Simulation summary

formula; space group; system; functional; atomic volume [Å^3/atom]; lab value
Mn₄Co₄Si₃Sn; Pm, #6; -; PBE; 12.9; -
Nb3Ir; Pm-3n; +2.4% biaxial strain in the (001) plane; PBEsol; 17.2; unstrained Nb3Ir (Pm-3n): volume 16.92 Å³/atom (diffraction)
HfGeSi₂O₈; P2, #3; -; PBE; 10.6; -
Hf₃SiGe₂O₁₂; P2, #3; -; PBE; 19.8; -
half-Heusler BiNiY; -; -; r2SCAN+rVV10; 22.1; -
WMnF₆; R-3, #148; biaxial ε_∥ = -1.6%, (0001) plane; PBE; 16.1; -
ordered IrSe₁.₅Te₀.₅; P3m1, #156; -; PBE+D3(BJ); 21.1; -
MgLaNi2S6; Fm-3m; -; PET-OMat-S (machine-learned potential); 18.4; -
CrVCoC₂; Pnnm, #58; -; PBE; 8.7; -
VNb₃TaN₅; Cm, #8; -; PBEsol; 10.2; -
GaFe₂N₃; Imm2, #44; biaxial ε_∥ = +1.2%, (100) plane; PBE; 10.5; -
Sc2AlGa3As6; Cm; at 1.5 GPa; PBE; 20.3; -
Al₃B₃N₄P₂; Amm2, #38; -; PBE+D3(BJ); 13.0; -
Co₇Ir₃; P3m1, #156; under 2.5 GPa; r2SCAN; 12.0; -
ordered Ta₀.₅Nb₀.₅Si; R-3m, #166; -; MACE-MPA-0 (machine-learned potential); 16.5; -
ordered Cd₀.₇₅Zn₀.₂₅S; P-43m, #215; -; PBEsol; 23.2; -
ordered Sn₀.₇₅Ge₀.₂₅S₂; P2/m, #10; -; LDA; 20.7; -
ordered Mg₀.₄Zn₀.₆O; Imm2, #44; biaxial ε_∥ = -1.5%, (010) plane; PBEsol; 11.7; -
AlRuSc₂O₆; I4/m, #87; -; MACE-MPA-0 (machine-learned potential); 10.3; -
CoO (cobaltous oxide); Cmc2₁, #36; -; PBEsol; 10.4; CoO (Fm-3m): volume 9.71 Å³/atom (diffraction)
Pb₂CdMgO₄; Pm, #6; -; MACE-MPA-0 (machine-learned potential); 19.8; -
Ga₃NPAs; P3m1, #156; -; PBEsol; 17.9; -
Cd₆S₃SeTe₂; P3m1, #156; -; PET-OMat-S (machine-learned potential); 30.0; -
MgS; F-43m; -; PBEsol; 22.5; MgS (Fm-3m): volume 17.61 Å³/atom (diffraction)